First-principles data

At the r2SCAN level, Ca₃Sc₄O₈ (space group Cmcm) shows a D_calc of 3.93 g/cm^3, a signed distance to the hull of all other phases (positive above) of 72 meV atom⁻¹, a cohesive energy of the solid of 6.38 eV/atom and an electronic DOS g(EF) of 0.22 per eV per atom. At the Meep, on r²SCAN with the gap of HSE06 level, Ge₄SiO₄TeSe₅ (space group C222₁) shows a wire-grid polarizer extinction ratio at 193 nm of 51.3 dB and a wire-grid polarizer transmittance at 193 nm of 27 %. In experiments on Ag2PSe3 (P212121), the volume is 22.54 Å³/atom (diffraction). At the r2SCAN level, Ag2PSe3 (space group C2/m) shows a volume per atom of 24 Å3/atom. At the Boltzmann equation in the hybrid HSE06 level, ZnGaGeN₃ (space group P2₁) (temperature: 300) shows a mean phonon thermal conductivity at 300 K from Boltzmann transport with the HSE06 hybrid functional of 80.57 W/m-K, a HSE06-BTE phonon thermal conductivity at 300 K, minimised over all directions of 74.90 W/m-K, a κL,max/κL,min at 300 K (HSE06, BTE) of 1.15, a HSE06-BTE average phonon linewidth normalized by frequency at 300 K of 0.46 % and a HSE06 BTE fraction of phonon thermal conductivity arising from intermode tunneling at 300 K of 0.44 %.